Computed values

trigonal chromium molybdenum nitride (CrMoN2) [#164]; BLYP; B0 310 GPa
tetragonal intermetallic FeAg [#123]; MACE-MPA-0 (machine-learned potential); B0 131 GPa
Pt [Fm-3m]; DFT-PBEsol; B0 296 GPa [measured: bulk modulus = 288.4 GPa (extrapolated to 0 K)]
monoclinic indium gallium aluminum arsenide (InGaAlAs3) [#8]; PET-OMat-S+D3(BJ) (machine-learned potential); B0 64 GPa
trigonal gallium aluminum phosphide (GaAlP2) [#156]; GFN1-xTB (tight binding); B0 69 GPa
monoclinic Sc4AsN3 [#8]; DFT (LDA); B0 74 GPa
Mg2CdZnO4 [P4mm]; MACE-MPA-0 (machine-learned potential); B0 120 GPa
α-AgGaO2 [R-3m]; PET-MAD-S 1.6 (machine-learned potential); B0 150 GPa [measured: bulk modulus = 169 GPa (3-layer polytype, powder, synchrotron XRD to 9.7 GPa)]
RbKLa2Se4 [C2/m]; PET-OMat-S+D3(BJ) (machine-learned potential); B0 34 GPa
cubic intermetallic LiWRu2 [#225]; MACE-MPA-0 (machine-learned potential); B0 239 GPa
tetragonal tin cadmium zinc oxide (Sn2CdZnO4) [#123]; DFT (LDA); B0 140 GPa
trigonal intermetallic MnPtCu [#156]; PET-OMat-S (machine-learned potential) (remark: not the ground state); B0 132 GPa